Computed values

formula; space group; case; theory; remark; result; lab value
breithauptite (NiSb); P63/mmc; -; r2SCAN meta-GGA; -; resistivity at 300 K 8.3 μΩ cm; -
zinc-blende ZnS; F-43m; -; PW91; -; mean electron effective mass 0.18 electron masses; electron mass = 0.34 m_e (cubic)
KYS2; R-3m; -; DFT (PBEsol); -; volume 25.1 Å³ per atom; volume = 25.54 Å³/atom (293 K, diffraction)
antifluorite Rb₂S; -; ε_biax = +1.6% in the (001) plane; PBE+D3(BJ); doubtful; hole mass (harmonic mean over directions) 2.942 m_e; -
NaCl-type CaS; -; +1.2% strain applied along the [001] axis; PBE+D3(BJ); -; volume 22.5 Å³ per atom; unstrained CaS (Fm-3m): volume = 23.03 Å³/atom (diffraction)
Ge; -; ε_biax = -1.5% in the (001) plane; Tersoff (force field); -; "energy relative to the unstrained cell 5.041 meV/atom; mean in-plane stress, positive in tension -2.422 GPa"; -
rock-salt ScS; -; -; AM05; -; "density of states within about 0.2 eV of the Fermi level 0.503 states/eV per atom; mean Fermi velocity 7.578 10⁵ m/s; shear modulus (Hill average) 58.13 GPa; Young's modulus (Hill average) 148.0 GPa; elastic constant C11 267.2 GPa; elastic constant C12 29.71 GPa"; -
Si₂GeSn; Fmm2; -1.5% strain applied along the [010] axis; DFT (PBEsol); -; bulk modulus 66 GPa; -
InAg₂Au; P3̄m1; -; PET-MAD-S 1.6 (machine-learned potential); -; "shear modulus (Hill average) 21.62 GPa; Young's modulus (Hill average) 59.69 GPa; elastic constant C11 100.3 GPa; elastic constant C12 67.49 GPa; elastic constant C13 72.19 GPa; elastic constant C33 137.2 GPa"; -
PbCl₂; Fm3̄m; in the BaCl₂ lattice; DFT-LDA; -; calculated smallest direct gap 3.293 eV; unstrained PbCl2 (orthorhombic, Pnma): band gap = 4.88 eV (298 K)
B₄C₃; R3̄m; -; DFT (PBEsol); -; "density 2.997 g/cm³; mean distance to the nearest neighbour 1.613 Å; lattice constant a 2.704 Å; lattice constant c 20.80 Å; mean distance from the B site to its 4 nearest neighbours 1.684 Å"; -
rutile RhO₂; -; 1.5 GPa; DFT (PBEsol); -; "resistivity from phonons at 300 K (in the basal plane) 9.260 μΩ cm; resistivity from phonons at 300 K (along c) 12.19 μΩ cm; electron-phonon coupling constant λ 0.171; electrons' mean free path at 300 K 12.11 nm"; RhO2 (P42/mnm): resistivity = 80 μΩ cm (film, 295 K)